Simulation summary

## WTe2, sheet
PW91 results
ionization energy: 4.76 eV

## NiIrGeSi (Pmn2₁, no. 31), using the IrPtGeSi cell parameters
DFT-PBEsol results
mean distance to the nearest neighbour: 2.425 Å
mean distance from the Ni site to its 10 nearest neighbours: 2.676 Å

## manganese phosphorus trisulfide (MnPS₃) (C2/m, no. 12), uniaxially strained by -1.5% along [100]
DFT (LDA) results
net moment: 0.00 μB/atom

## Nb₂PbSrO₆ (P4/mmm, no. 123)
MACE-MPA-0 (machine-learned potential) results
remark: without LO-TO splitting
top optical phonon: 535 cm-1

## MoVB₄ (P-6m2, no. 187)
DFT-PBE results
density: 5.987 g/cm³
mean distance to the nearest neighbour: 1.905 Å
lattice constant a: 2.980 Å
lattice constant c: 13.71 Å
mean distance from the V site to its 10 nearest neighbours: 2.271 Å

## FeSi-type RuGe
GW (G0W0@PBE) results
remark: doubtful: the step to a band edge, which was taken from another method's bands, may not hold here
calculated band gap: 0.29 eV
measured: band gap 0.15 eV (B20 cubic, ceramic, electrical resistivity)

## calcium fluoride (CaF₂) (P4₂/mnm, no. 136), (001) biaxial strain, ε = +2.4%
PET-MAD-S 1.6+D3(BJ) (machine-learned potential) results
volume: 16.2 Å³/atom
measured: unstrained CaF2 (Fm-3m): volume 13.59 Å³/atom (diffraction)

## sodium aurate (NaAuO₂) (C2/m, no. 12)
PW91 results
remark: doubtful
hole mass (harmonic mean over directions): 2.530 m_e

## rhombohedral aluminum carbide, (0001) biaxial strain, ε_∥ = +3%, ε_⊥ = 0
DFT-HSE06 results
calculated band gap: 2.12 eV
measured: unstrained Al4C3 (R-3m): band gap 3.0 eV (approximate value)

## WTiO₅ (Pmn2₁, no. 31), (001) biaxial strain, ε_∥ = +1%, ε_⊥ = 0
DFT-PBEsol results
energy relative to the unstrained cell: 2.548 meV/atom
mean in-plane stress, positive in tension: 3.469 GPa

## Hf₂SnBaO₆ (Pmm2, no. 25), (001) biaxial strain, ε_∥ = +1.6%, ε_⊥ = 0
DFT-r2SCAN results
mean electron mass: 0.96 m_e

## ReWS₄, isolated sheet
PW91 results
work function: 4.35 eV

## BeHgS2 (R3m)
DFT-PBE results
elastic Debye temperature: 268.7 K

## Al₂CuCo (P4/mmm, no. 123), 8 GPa
DFT-PBE results
lowest optical phonon at the zone centre (negative if imaginary): 165.8 cm⁻¹

## SnZrS₂Se₂, isolated sheet
DFT-r2SCAN results
electron affinity: 6.20 eV

## BaCa2F6 (P-3m1), P3m1 order with 33% unlike pairs
DFT-PBEsol results
energy of formation: -3.89 eV/atom

## CuNiO4, sheet, +1% biaxial strain in its plane
PBE+U results
net moment: 0.17 μB/atom

## WTaS₄, isolated sheet, -0.75% in-plane uniaxial strain perpendicular to the shortest lattice vector
DFT-PBEsol results
remark: without LO-TO splitting
top optical phonon: 397 cm-1

## scandium oxide (Sc₂O₃) (R3m, no. 160)
GW (G0W0@PBE) results
calculated smallest direct gap: 5.475 eV
measured: Sc2O3 (Ia-3): band gap 5.9 eV (single crystal)

## rock-salt InN (Fm-3m), -1.5% biaxial strain in the (001) plane
DFT-PBEsol results
lowest optical phonon at the zone centre (negative if imaginary): 212.0 cm⁻¹

## Ga₅InP₅Sb (P3m1, no. 156)
MACE-MPA-0 (machine-learned potential) results
energy of formation: -0.30 eV/atom

## AlGa₅Sb₆ (P3m1, no. 156)
SevenNet-0+D3(BJ) (machine-learned potential) results
volume: 28.8 Å³/atom

## HgK₄As₂ (R-3m, no. 166)
revPBE results
shear modulus (Hill average): 7.52 GPa
Young's modulus (Hill average): 19.79 GPa
elastic constant C11: 30.59 GPa
elastic constant C12: 12.45 GPa
elastic constant C13: 8.61 GPa

## Ga₂AlLuO₆ (Cm, no. 8)
MACE-MPA-0 (machine-learned potential) results
remark: doubtful
energy of formation: -2.69 eV/atom